Calculated properties

crystal, space group, functional, remark, result, lab value
MgZn3S4, I-42m, r2SCAN, -, ε_∞ 4.95; ionic dielectric constant 2.99; optical refractive index 2.23; birefringence 0.001; optical reflectivity at photon energies below E_g 0.144; clamped-ion polarisability 22.1 Å³ per formula unit, -
CrZr6I12, R-3, HSE06, -, ε_∞ 6.09; optical refractive index 2.47; birefringence 0.092; optical reflectivity at photon energies below E_g 0.179; clamped-ion polarisability 97.0 Å³ per formula unit, -
cubic perovskite LaAlO3, -, r2SCAN, -, ε_∞ 4.45; ionic dielectric constant 27.6; optical refractive index 2.11; birefringence 0.000; optical reflectivity at photon energies below E_g 0.127; clamped-ion polarisability 6.93 Å³ per formula unit, "LaAlO3 (R-3c): refractive index 2 (at 1240 nm, spectroscopic ellipsometry); LaAlO3 (perovskite, R-3c): electronic permittivity 4.51 (single crystal, FTIR reflectivity with factorized TO-LO fit)"
Sm2O2(CN2), P-3m1, HSE06, -, ε_∞ 3.73; optical refractive index 1.93; birefringence 0.282; optical reflectivity at photon energies below E_g 0.101; clamped-ion polarisability 11.9 Å³ per formula unit, -
AgZn2BO4, I-42m, HSE06, -, ε_∞ 3.92; optical refractive index 1.98; birefringence 0.040; optical reflectivity at photon energies below E_g 0.108; clamped-ion polarisability 9.77 Å³ per formula unit, -
Hf(SO4)2, Pnma, r2SCAN, -, ε_∞ 3.15; ionic dielectric constant 6.85; optical refractive index 1.78; birefringence 0.042; optical reflectivity at photon energies below E_g 0.078; clamped-ion polarisability 12.7 Å³ per formula unit, -
AgCd2InS4, Cm, r2SCAN and r2SCAN+rVV10, -, ε_∞ 6.15; ionic dielectric constant 3.53; optical refractive index 2.48; birefringence 0.026; optical reflectivity at photon energies below E_g 0.181; clamped-ion polarisability 29.7 Å³ per formula unit, -
Li2MnP2O7, P21/c, HSE06, -, ε_∞ 2.59; optical refractive index 1.61; birefringence 0.015; optical reflectivity at photon energies below E_g 0.055; clamped-ion polarisability 11.0 Å³ per formula unit, -
NbP2S6, P1, r2SCAN+rVV10 and HSE06, -, ε_∞ 6.74; ionic dielectric constant 5.95; optical refractive index 2.60; birefringence 0.577; optical reflectivity at photon energies below E_g 0.197; clamped-ion polarisability 31.4 Å³ per formula unit, -
Tl4CdI6, P4/mnc, r2SCAN and r2SCAN+rVV10, -, ε_∞ 6.11; ionic dielectric constant 15.2; optical refractive index 2.47; birefringence 0.009; optical reflectivity at photon energies below E_g 0.180; clamped-ion polarisability 60.5 Å³ per formula unit, -
ZrSnO3, R-3, r2SCAN and r2SCAN+rVV10, -, ε_∞ 4.59; ionic dielectric constant 11.1; optical refractive index 2.14; birefringence 0.178; optical reflectivity at photon energies below E_g 0.132; clamped-ion polarisability 11.2 Å³ per formula unit, -
GaSiTe, R-3m, HSE06, -, ε_∞ 8.97; optical refractive index 2.99; birefringence 0.378; optical reflectivity at photon energies below E_g 0.249; clamped-ion polarisability 13.8 Å³ per formula unit, -
inverse spinel CuFe2O4, Imma, HSE06, -, ε_∞ 5.45; optical refractive index 2.34; birefringence 0.155; optical reflectivity at photon energies below E_g 0.160; clamped-ion polarisability 10.6 Å³ per formula unit, -
CdZn3Se4, P-4m2, r2SCAN and r2SCAN+rVV10, -, ε_∞ 6.46; ionic dielectric constant 3.11; optical refractive index 2.54; birefringence 0.013; optical reflectivity at photon energies below E_g 0.189; clamped-ion polarisability 29.3 Å³ per formula unit, -
Mg5MnSe6, C2/m, r2SCAN and PBEsol+U, -, ε_∞ 7.08; ionic dielectric constant 12.4; optical refractive index 2.66; birefringence 0.002; optical reflectivity at photon energies below E_g 0.206; clamped-ion polarisability 39.2 Å³ per formula unit, -
Cs2PdI2Cl4, I4/mmm, r2SCAN and r2SCAN+rVV10, -, ε_∞ 7.64; ionic dielectric constant 10.2; optical refractive index 2.76; birefringence 1.884; optical reflectivity at photon energies below E_g 0.220; clamped-ion polarisability 47.4 Å³ per formula unit, -
ZnSn2F6, P21/c, r2SCAN, -, ε_∞ 2.61; ionic dielectric constant 5.02; optical refractive index 1.62; birefringence 0.031; optical reflectivity at photon energies below E_g 0.056; clamped-ion polarisability 13.7 Å³ per formula unit, -
CdZnSe2, P3m1, HSE06, -, ε_∞ 6.02; optical refractive index 2.45; birefringence 0.046; optical reflectivity at photon energies below E_g 0.177; clamped-ion polarisability 15.1 Å³ per formula unit, -
LiAuS, Fddd, HSE06, -, ε_∞ 5.90; optical refractive index 2.43; birefringence 0.075; optical reflectivity at photon energies below E_g 0.174; clamped-ion polarisability 8.47 Å³ per formula unit, -
Sr2YFe2AlO7, Ima2, HSE06, -, ε_∞ 3.82; optical refractive index 1.95; birefringence 0.010; optical reflectivity at photon energies below E_g 0.104; clamped-ion polarisability 20.1 Å³ per formula unit, -
RbLi2Ga2(BO3)3, P2/c, HSE06, -, ε_∞ 2.57; optical refractive index 1.60; birefringence 0.098; optical reflectivity at photon energies below E_g 0.054; clamped-ion polarisability 16.3 Å³ per formula unit, -
C16H12Ag2N8, P-1, r2SCAN and r2SCAN+rVV10, -, ε_∞ 3.02; ionic dielectric constant 0.91; optical refractive index 1.74; birefringence 0.325; optical reflectivity at photon energies below E_g 0.073; clamped-ion polarisability 40.6 Å³ per formula unit, -
cubic K2Sn2O3, -, r2SCAN, -, ε_∞ 4.58; ionic dielectric constant 4.27; optical refractive index 2.14; birefringence 0.000; optical reflectivity at photon energies below E_g 0.132; clamped-ion polarisability 19.0 Å³ per formula unit, -
CuGeON, Pmc21, HSE06, -, ε_∞ 4.52; optical refractive index 2.13; birefringence 0.228; optical reflectivity at photon energies below E_g 0.130; clamped-ion polarisability 6.80 Å³ per formula unit, -
SrCaHfTiO6, F-43m, r2SCAN, has imaginary modes, ε_∞ 4.73; optical refractive index 2.17; birefringence 0.000; optical reflectivity at photon energies below E_g 0.137; clamped-ion polarisability 16.8 Å³ per formula unit; maximum polar LO phonon wavenumber 798 cm⁻¹, -
patronite VS4, C2/c, r2SCAN+rVV10 and PBEsol+U, -, ε_∞ 7.00; ionic dielectric constant 0.32; optical refractive index 2.65; birefringence 0.748; optical reflectivity at photon energies below E_g 0.204; clamped-ion polarisability 16.7 Å³ per formula unit, -
Ag2Mo2O7, P-1, r2SCAN, -, ε_∞ 5.48; ionic dielectric constant 11.2; optical refractive index 2.34; birefringence 0.243; optical reflectivity at photon energies below E_g 0.161; clamped-ion polarisability 20.9 Å³ per formula unit, -
Li2Cu5Si4O14, P-1, HSE06, -, ε_∞ 3.20; optical refractive index 1.79; birefringence 0.151; optical reflectivity at photon energies below E_g 0.080; clamped-ion polarisability 27.3 Å³ per formula unit, -
ScCrS3, R-3, r2SCAN and HSE06, -, ε_∞ 8.17; ionic dielectric constant 8.43; optical refractive index 2.86; birefringence 0.027; optical reflectivity at photon energies below E_g 0.232; clamped-ion polarisability 16.1 Å³ per formula unit, -
Ba3Sb2O6, P-1, r2SCAN, -, ε_∞ 3.83; ionic dielectric constant 13.2; optical refractive index 1.96; birefringence 0.054; optical reflectivity at photon energies below E_g 0.105; clamped-ion polarisability 26.0 Å³ per formula unit, -
Sr3ScP3, Pnma, HSE06, -, ε_∞ 6.79; optical refractive index 2.60; birefringence 0.033; optical reflectivity at photon energies below E_g 0.198; clamped-ion polarisability 30.4 Å³ per formula unit, -
rhombohedral LaOF, R-3m, HSE06, -, ε_∞ 3.22; optical refractive index 1.80; birefringence 0.064; optical reflectivity at photon energies below E_g 0.081; clamped-ion polarisability 4.86 Å³ per formula unit, -